We ran PBE+D3(BJ) on Janus SnSSe in #156 (+2% (0001) biaxial strain) and found that its shear modulus (Hill average) is 20.25 GPa, its Young's modulus (Hill average) is 50.40 GPa, its elastic constant C11 is 99.95 GPa, its elastic constant C12 is 26.78 GPa and its elastic constant C13 is 17.29 GPa.

When unstrained Lu (P63/mmc) is measured, the resistivity is 58.2 μΩ cm (polycrystal, 295 K, handbook value). We ran r2SCAN on Lu in P63/mmc (+3% biaxial strain in the (0001) plane, other dimensions held) and found that its phonon-limited resistivity at 300 K is 48.3 μΩ cm.

We ran PBEsol on CuZnN in #216 and found that its volume is 10.7 Å³/atom.

When WHfC<sub>2</sub> in #187 is calculated with optB88-vdW, the density of states within about 0.2 eV of the Fermi level is 0.322 states/eV per atom and the mean Fermi velocity is 6.958 10⁵ m/s.

When AgPt in #123 is calculated with revTPSS (remark: doubtful), the density of states within about 0.4 eV of the Fermi level is 0.630 states/eV per atom.

As measured, CuI (F-43m) has an electron mass of 0.3 m_e (from emission band temperature shift, exciton-electron collision emission). When gamma-CuI in #216 is calculated with PBEsol, the mean electron mass is 0.14 m_e.

When MgZnSSe in #156 (pressurized to 3 GPa) is calculated with HSE06@PBE, the calculated smallest direct gap is 2.879 eV.

We ran PBEsol on K<sub>2</sub>PdC<sub>2</sub> in #164 (uniaxially strained by +0.5% along [0001]) (remark: doubtful) and found that its hole mass (harmonic mean over directions) is 0.754 m_e.